Simulation summary

We ran LDA on Hf1 O4 Sn1 (space group Pmma, orthorhombic) (biaxial ε∥ = -4.5%, (100) plane) and found that its mean electron effective mass is 0.77 electron masses.

When Al1 O6 Sc3 (space group R3, rhombohedral) is calculated with PBE, the lattice constant a is 5.232 Å, the lattice constant c is 13.97 Å, the density is 3.878 g/cm³, the mean distance to the nearest neighbour is 1.991 Å, the shortest distance from Sc to its first shell of neighbours is 2.043 Å and the longest distance from Sc to its first shell of neighbours is 2.219 Å.

We ran r2SCAN+rVV10 on Mn4 Se1 Te3 (space group P4mm, tetragonal) and found that its largest spin moment on one atom is 4.018 μB.

In the lab, unstrained BaTiO3 (Pm-3m) shows a band gap of 3.41 eV (thermal gap from high-temperature equilibrium conductivity (above 600 C), conductivity minimum vs PO2). We ran HSE03 on cubic BaTiO3 (space group Pm-3m) (-3.6% uniaxial strain along [110]) and found that its calculated band gap is 2.83 eV.

When C5 Si4 Sn1 (space group I-4m2, tetragonal) (+2.25% shear deformation between [110] and [001]) is calculated with GFN1-xTB (tight binding), the hole mass (harmonic mean over directions) is 0.801 m_e, the energy relative to the unstrained cell is 2.616 meV/atom and the shear stress is 3.199 GPa.

We ran PBEsol on Al2 Lu1 O6 Y1 (space group P4/mmm, tetragonal) (fixed LaYAl2O6 cell) and found that its mean electron effective mass is 0.46 electron masses.

When T2-MgAl2C2 (+2.4% biaxial strain parallel to (0001), zero out-of-plane strain) is calculated with PBEsol, the calculated smallest direct gap is 2.757 eV.

We ran WC on Bi2 Mg2 O7 (space group C2/m, monoclinic) and found that its calculated band gap is 0.64 eV.

We ran PBE on Hf5 N6 Ti1 (space group P-3m1, trigonal) and found that its volume is 11.4 Å³ per atom.

When Nb2BAs (space group P63/mmc) is calculated with TPSS, the density of states within about 0.2 eV of the Fermi level is 0.305 states/eV per atom.

We ran r2SCAN on Ir2Pt2GeSi (space group P3m1) and found that its density of states within about 0.2 eV of the Fermi level is 0.456 states/eV per atom.

When YLu2AlN4 (space group R3m) is calculated with optB86b-vdW (remark: doubtful: the gap is so narrow that the bands may be inverted), the mean electron effective mass is 0.21 electron masses.

We ran PBEsol on an atomically thin sheet of Nb1 Te4 W1 (uniaxial strain εyy = +0.75%, y in-plane and ⊥ shortest lattice vector) and found that its lattice constant a is 3.518 Å, its lattice constant b is 6.158 Å, its mean distance to the nearest neighbour is 2.727 Å, its height between the outermost atoms is 3.825 Å, its shortest distance from W to its first shell of neighbours is 2.710 Å and its longest distance from W to its first shell of neighbours is 2.732 Å.

When rock salt LaAs (uniaxial [110] strain of +1.5%, laterally clamped) is calculated with MACE-MPA-0 (machine-learned potential), the energy relative to the unstrained cell is 2.377 meV/atom and the uniaxial stress, positive in tension is 1.689 GPa.

We ran SCAN on Al1 Ga1 S3 (space group Cm, monoclinic) and found that its mean electron effective mass is 0.56 electron masses.

We ran PBEsol on Al2 In3 Sb5 (space group Imm2, orthorhombic) and found that its volume is 32.4 Å³ per atom.

We ran MACE-MPA-0 (machine-learned potential) on Ba2TaRuO6 (space group P4/mmm) (-3% uniaxial strain along [100]) and found that its volume is 13.9 Å³ per atom.

When In4 N5 Y1 (space group I4/m, tetragonal) (biaxial ε∥ = -0.75%, (001) plane) is calculated with PBEsol, the calculated band gap is 0.66 eV.

When Ga1 In4 N6 Sc1 (space group P3m1, trigonal) (biaxial ε∥ = +0.5%, (0001) plane) is calculated with LDA, the energy relative to the unstrained cell is 0.500 meV/atom and the mean in-plane stress, positive in tension is 1.260 GPa.

Measurements on Mg1 N2 Si1 (Pna21) find a smallest direct gap of 6.35 eV (film, optical transmittance). We ran PBE on Mg1 N2 Si1 (space group R-3m, rhombohedral) and found that its calculated smallest direct gap is 5.197 eV.

Measurements on unstrained NbC (Fm-3m) find a volume of 11.16 Å³/atom (diffraction). We ran MEAM (force field) on rock salt NbC (biaxial ε∥ = +2.4%, (001) plane) and found that its volume is 12.2 Å³ per atom.

When Co7 Ir1 (space group P-6m2, hexagonal) (biaxial ε∥ = +3%, (0001) plane) is calculated with PBEsol, the net magnetic moment is 1.49 μB per atom.

We ran PBE+U on Eu2 Ga9 Pt2 Tm1 (space group Immm, orthorhombic) and found that its volume is 19.8 Å³ per atom.

We ran PBE on In1 N2 Sc1 (space group P4/mmm, tetragonal) ([110] axis strained uniaxially by +3.6%) (remark: doubtful) and found that its lowest optical phonon at the zone centre (negative if imaginary) is -75.90 cm⁻¹.

We ran GW (G₀W₀@PBE) on Cs1 F6 Sb1 (space group R-3, rhombohedral) and found that its calculated smallest direct gap is 9.292 eV.

We ran PBE on Bi1 Hf2 K1 O6 (space group Pmm2, orthorhombic) (remark: doubtful) and found that its hole mass (harmonic mean over directions) is 1.757 m_e.

We ran PBE on Fe6 Si6 Zr1 (space group P6/mmm, hexagonal) (remark: doubtful) and found that its volume is 12.5 Å³ per atom.

When S1 Te1 Zn2 (space group P3m1, trigonal) (P = 1.5 GPa) is calculated with Stillinger-Weber (force field), the volume is 23.9 Å³ per atom.

We ran SevenNet-0 (machine-learned potential) on Br1 Sb1 Sr1 (space group Fmmm, orthorhombic) (remark: without LO-TO splitting) and found that its highest zone-center phonon frequency is 180 cm⁻¹.

We ran PET-OMat-S (machine-learned potential) on Cu2 Ni2 Rh1 (space group I4/mmm, tetragonal) and found that its lowest optical phonon at the zone centre (negative if imaginary) is 99.67 cm⁻¹.

When GaAlO3 (space group R3m) is calculated with PBE (remark: doubtful: it includes the strain energy of another functional's geometry), the formation energy is -2.28 eV per atom.

When an atomically thin sheet of In1 S1 (uniaxially strained in-plane by +1.6%, normal to a shortest lattice vector, remaining dimensions unchanged) is calculated with HSE06, the electron affinity is 4.39 eV.